compound; space group; system; functional; remark; result; measured
triclinic C6H2B2Cl2O4; P-1, triclinic; -; HSE06+D3; doubtful; directional harmonic mean hole mass ⟨1/mh*⟩⁻¹ 2.428 m_e; -
orthorhombic VWMo2Se8; Imm2, orthorhombic; -; GFN1-xTB (tight binding); doubtful: it relaxed to a cell whose proportions differ from the given one's by over 8%; V/N 19 Å³ per atom; -
trigonal ordered Hf1.5Zr0.5CTe; P3m1, trigonal; -; MACE-MPA-0 (machine-learned potential); -; V/N 18 Å³ per atom; -
hexagonal La2O3; P-3m1, trigonal; shear strain of +5.4% between the [11-20] and [1-100] directions; r²SCANh; -; calculated VBM–CBM gap 5.0 eV; unstrained La2O3 (P-3m1): band gap = 5.34 eV (optical spectra)